BiIrF₆ in #148 by HSE06 hybrid DFT -> calculated band gap 3.50 eV
PdPtAu in #129 by r2SCAN meta-GGA -> formation energy -0.04 eV per atom
scandium aluminate (ScAlO₃) in #161 by r2SCAN meta-GGA -> electronic permittivity by r2SCAN 3.90
lithium metagermanate (Li₂GeO₃) in #2 by r2SCAN meta-GGA -> volume 10.9 Å³ per atom [experimental value: Li2GeO3 (Cmc21): volume = 10.66 Å³/atom (diffraction)]